Compound, Symmetry, Theory, Theoretical band gap [eV], measured
alpha-zirconium, P6_3/mmc, AM05, 0.0, "band gap 0 eV (a metal, no gap)"